Computed values

r²SCAN+SOC run on Zr₃Au₂ (I4/mmm, no. 139) finished: volume = 21 Å³/atom
MACE-MPA-0 (machine-learned potential) run on InAl3As4 (Fmmm) finished: volume = 20 Å³/atom
HSE run on W₂O₅ (C2/c, no. 15), (001)-plane biaxial strain: -2% finished: volume = 11 Å³/atom
r²SCAN run on Ga₂AlAsSe₃ (Cm, no. 8) finished: volume = 25 Å³/atom
vdW-DF run on stibivanite (Sb₂VO₅) (C2/c, no. 15), in the ferromagnetic phase finished: volume = 17 Å³/atom; vs measured: Sb2VO5 (C2/c): volume 14.76 Å³/atom (diffraction)
r²SCAN run on HfZrTa₂NbC₅ (Imm2, no. 44), (001)-plane biaxial strain: +1.5% finished: volume = 12 Å³/atom
MACE-MPA-0+D3(BJ) (machine-learned potential) run on cubic Ag₃PO₄, (001)-plane biaxial strain: +1.5% finished: volume = 14 Å³/atom; vs measured: unstrained Ag3PO4 (P-43n): volume 13.68 Å³/atom (diffraction)
GGA-PBEsol run on tetragonal YNbO₄ finished: volume = 12 Å³/atom; vs measured: YNbO4 (C2/c): volume 12.22 Å³/atom (diffraction)
GGA-PBEsol run on Co₂TiCu₂ (R-3m, no. 166) finished: volume = 12 Å³/atom
GGA-PBEsol run on Zr₂Ni₄ZnAl (P-3m1, no. 164) finished: volume = 14 Å³/atom
GGA-PBEsol run on Cs₂TaOBr₅ (I4mm, no. 107), at 4.5 GPa finished: volume = 27 Å³/atom
r²SCAN run on Ag2HgSiS3Se (Cm) finished: volume = 23 Å³/atom